DFT-HSE06 predicts that AlTaHf (Ima2) has a computed bandgap of 0.00 eV. PET-OMat-S (machine-learned potential) gives Ni$_2$LaP$_2$ (I4/mmm) (under 2.5 GPa) an atomic volume of 15.2 Å^3/atom. Experimentally, Ni2LaP2 (I4/mmm) at ambient pressure has a volume of 15.47 Å³/atom (diffraction). DFT-r2SCAN gives Ba2Zn2AsSbF2 (P4mm) (-0.5% uniaxial strain along [100]) (remark: without LO-TO splitting) a maximum zone-center phonon frequency (no LO-TO splitting) of 262 cm-1. PET-OMat-S (machine-learned potential) predicts that Ta2V3Re (R-3m) has a lowest q = 0 optical phonon frequency ν$_{opt}$ (minus sign if imaginary) of 138.0 cm-1. DFT-r2SCAN predicts that ordered In$_{0.25}$Al$_{0.75}$As$_{0.5}$Sb$_{0.5}$ (Pm) has a mean interatomic distance between aluminum and its 4 nearest neighbouring atoms of 2.577 angstrom. WC gives scandium(III) phosphate (ScPO$_4$) (Cmmm) an atomic volume of 9.6 Å^3/atom. When ScPO4 (I41/amd) is measured, the volume is 10.50 Å³/atom (diffraction). DFT-PBEsol predicts that Sn$_3$Ga$_3$Au$_2$CuZr$_3$ (P-1) (-3% biaxial strain parallel to (010), zero out-of-plane strain) (remark: without LO-TO splitting) has a maximum zone-center phonon frequency (no LO-TO splitting) of 253 cm-1. DFT-PBEsol gives YCaLiF$_6$ (P3) a m$_e$* of 0.71 m₀. DFT-PBEsol predicts that InSn$_2$Au$_3$ (P-6m2) has a mass per unit volume of 11.85 g/cm³, a mean nearest-neighbour (NN) spacing of 2.884 angstrom, a lattice parameter a of 3.338 angstrom, a c lattice constant of 13.69 angstrom and a mean bond length between the Sn site and its 12 nearest neighbours of 3.221 angstrom. HSE12 predicts that AlIr$_2$Sr$_2$Si (P4mm) (-4.5% (001) biaxial strain) has an atomic volume of 24.0 Å^3/atom. DFT-r2SCAN gives ZnInGaTe4 (I-4) a lowest q = 0 optical phonon frequency ν$_{opt}$ (minus sign if imaginary) of 54.56 cm-1. DFT-r2SCAN gives CdLiKO$_2$ (P3m1) a m$_e$* of 0.34 m₀. rVV10 gives Cu$_2$TeI$_6$ (R-3) a m$_e$* of 0.33 m₀. DD-PBE0 gives K2SrSnS4 (I-42m) (-1.5% biaxial strain in the (001) plane) a computed direct gap E$_g$,dir of 4.097 eV. SevenNet-0 (machine-learned potential) predicts that HgAg$_2$GeS$_3$Te (Cm) (+3% (001) biaxial strain) (remark: without LO-TO splitting) has a maximum zone-center phonon frequency (no LO-TO splitting) of 311 cm-1. GFN1-xTB (tight binding) predicts that Nb (Im-3m) (+1% biaxial strain in the (001) plane) has an E(ε) − E(0) of 1.755 meV per atom and an average in-plane normal stress (+ tensile, − compressive) of 1.319 GPa.